rhombohedral Al$_4$C$_3$ (space group R-3m), under +1.12% shear between [1-100] and [0001] | DFT-r2SCAN | calculated smallest direct gap: 2.393 eV
palmierite-type Ba$_3$Nb$_2$O$_8$ (space group R-3m) | evGW0@r2SCAN | calculated smallest direct gap: 6.381 eV
CsIrTe$_2$ (space group P6$_3$/mmc) | rSCAN | calculated smallest direct gap: 1.226 eV
ordered Mg$_{0.25}$Zn$_{0.75}$O (space group I-42m) | v2-sregTM | calculated smallest direct gap: 1.373 eV [measured: Mg0.25Zn0.75O (alloy, wurtzite, P63mc): band gap = 3.8 eV (film, 300 K, optical absorption)]